Calculations on AgTiMoO6 (space group P1) with r2SCAN meta-GGA yield a largest spin moment within a sphere of 0.40 μB. With r2SCAN+U, we obtain for EuWF6 (space group C2/m) a mean spins with what they induce (Eu) of 6.95 μB and a mean spins with what they induce (W) of 2.03 μB. With r2SCAN+rVV10 shifted to the HSE06 gap, we obtain for Tl3AgPu2Se6 (space group C2/m) a refractive index at 589 nm (along b) of 2.71, a refractive index at 589 nm (perpendicular to the bc plane) of 2.76 and a refractive index at 589 nm (along c) of 3.23. Calculations on KSc(SeO3)2 (space group P63mc) with HSE06 hybrid DFT yield a theoretical least direct gap of 5.82 eV and a theoretical band gap with spin-orbit coupling of 5.82 eV. Experimentally, KSc(SeO3)2 (Pnma) has an optical gap of 5.4 eV (298 K, UV-vis diffuse reflectance).